Calculated properties

orthorhombic TaTiPt10 in Pmmm, orthorhombic by r²SCAN -> electronic density of states near the Fermi level (within about 0.4 eV) 0.711 states/eV per atom
PbGe3O8 in C2/m by HSE06@PBE -> theoretical band gap 2.08 eV
monoclinic BaAsTe2F in C2/m, monoclinic by r2SCAN-L (remark: doubtful: it includes the strain energy of another functional's geometry) -> formation energy -1.57 eV/atom
C4H12Cl2CoN20 in P4nc, at 4 GPa by HSE (remark: doubtful) -> electron effective mass 2.97 m₀
orthorhombic LaY2RhPd2Sn3 in Amm2, orthorhombic by MACE-MPA-0 (machine-learned potential) -> compression modulus 88 GPa
tetragonal Co2Pt4AuCu in P4mm, tetragonal by GGA-PBEsol -> formation energy -0.05 eV/atom
rhombohedral SiAl2C in R-3m, rhombohedral by vdW-DF3-opt2 (remark: doubtful: it includes the strain energy of another functional's geometry) -> formation energy 0.07 eV/atom
triclinic Co4FePtNi12 in P-1, triclinic, -2% uniaxial strain along [100] by r²SCAN -> theoretical band gap 0.00 eV
ε-TaN in P-62m, hexagonal by PET-MAD-S 1.6 (machine-learned potential) -> volume 11.5 A^3/atom [experiment: volume 11.34 Å³/atom (diffraction)]
rhombohedral TiNb2Ru4Al in R3m, rhombohedral, R3m order with 50% unlike pairs by r²SCAN -> electronic density of states near the Fermi level (within about 0.4 eV) 0.484 states/eV per atom, E − E(R-3m order, 100% unlike pairs) 12.88 meV atom⁻¹
Zr2SeS in Aem2 by GGA-PBEsol -> electronic density of states near the Fermi level (within about 0.4 eV) 0.606 states/eV per atom, total-energy difference E − E(ordered Imma) -9.330 meV atom⁻¹
monoclinic Ga4Al2P3As3 in Pm, monoclinic, +3.6% uniaxial strain along [100], other dimensions held by LDA (remark: doubtful) -> electron effective mass 0.07 m₀
orthorhombic SrZrO3 in Pnma, orthorhombic by HSE -> unit cell dimension a 5.826 angstrom, cell length b 8.191 angstrom, lattice parameter c 5.779 angstrom, density 5.463 g/cm³, average nearest-neighbor distance 2.179 angstrom, shortest bond length from Sr to its first coordination sphere 2.519 angstrom [experiment: a = 4.088 Å (on the paper's own axes), density 5.46 g/cm³ (orthorhombic-I perovskite, 298 K, theoretical density)]
tetragonal GdVO4 in I4_1/amd, tetragonal, +0.75% biaxial strain in the (100) plane by GGA-PBEsol -> volume 13.7 A^3/atom [experiment: unstrained GdVO4 (I41/amd): volume 13.63 Å³/atom (diffraction)]
trigonal Au3Ag4Ni2In3 in P3m1, trigonal by GGA-PBEsol -> formation energy 0.07 eV/atom
rhombohedral Au2InSn4 in R-3m, rhombohedral by PET-OMAD-S (machine-learned potential) -> volume 25.1 A^3/atom
hexagonal TaIn2 in P6_222, hexagonal by r²SCAN -> electronic density of states near the Fermi level (within about 0.2 eV) 0.649 states/eV per atom
tetragonal Be2CuGaTe4 in I-42m, tetragonal by r²SCAN -> compression modulus 57 GPa
monoclinic Pd3Au8 in C2/m, monoclinic by r²SCAN -> electronic density of states near the Fermi level (within about 0.4 eV) 0.281 states/eV per atom
cubic CuInF4 in P-43m, cubic, at 4 GPa by GGA-PBEsol -> volume 15.6 A^3/atom
RbReF6 in Fm-3m by GGA-PBEsol -> spin polarisation near the Fermi level 100 %, shear modulus (VRH average) 4.25 GPa, Young's modulus (Voigt–Reuss–Hill average) 11.58 GPa, elastic constant C11 36.76 GPa, elastic constant C12 2.86 GPa, elastic constant C44 0.77 GPa
tetragonal La3Mn2N3P2 in I4/mmm, tetragonal by GGA-PBEsol -> electronic density of states near the Fermi level (within about 0.2 eV) 0.387 states/eV per atom, spin polarisation near the Fermi level -22.05 %, shear modulus (VRH average) 81.48 GPa, Young's modulus (Voigt–Reuss–Hill average) 209.3 GPa, elastic constant C11 256.8 GPa, elastic constant C12 120.7 GPa
monoclinic La2Si2O7 in P2_1, monoclinic by DD-RSH-CAM+SOC -> theoretical min. direct gap 6.646 eV
Au4Ag2Li3 in C2/m by SOGGA -> theoretical band gap 0.00 eV
monoclinic Ca4Ni4Al in C2/m, monoclinic by LDA (remark: doubtful: it includes the strain energy of another functional's geometry) -> formation energy -0.22 eV/atom
Cs4CuAuAs2 in C2/m by GGA-PBEsol -> electron effective mass 0.38 m₀
FeRu4In5 in P4/mmm by GGA-PBEsol -> unit cell dimension a 3.199 angstrom, lattice parameter c 15.70 angstrom, density 10.69 g/cm³, average nearest-neighbor distance 2.743 angstrom, shortest bond length from In to its first coordination sphere 2.721 angstrom, longest In bond length in the first coordination shell 3.199 angstrom
trigonal Ba3Mg4Zn2Sb6 in P31m, trigonal, -0.8% uniaxial strain along [11-20] by PET-MAD-S 1.6 (machine-learned potential) -> E(ε) − E(0) 0.395 meV atom⁻¹, uniaxial stress (tension positive) -0.499 GPa
SnGe3 in P-4m2 by PET-OMat-S (machine-learned potential) (remark: without LO-TO splitting) -> ω_max(Γ) 248 cm⁻¹
La2Ni2O5 in C2/c, at 4 GPa by r²SCAN (remark: doubtful: two programs disagree under PBEsol) -> longest La bond length in the first coordination shell 2.927 angstrom
triclinic C3H5N9 in P-1, triclinic, at 1.5 GPa by LDA -> theoretical min. direct gap 3.172 eV
cubic KFeO3 in Pm-3m, cubic by rev-vdW-DF2 -> electronic density of states near the Fermi level (within about 0.2 eV) 0.379 states/eV per atom, spin polarisation near the Fermi level -49.26 %, largest atomic spin magnetic moment 2.493 μB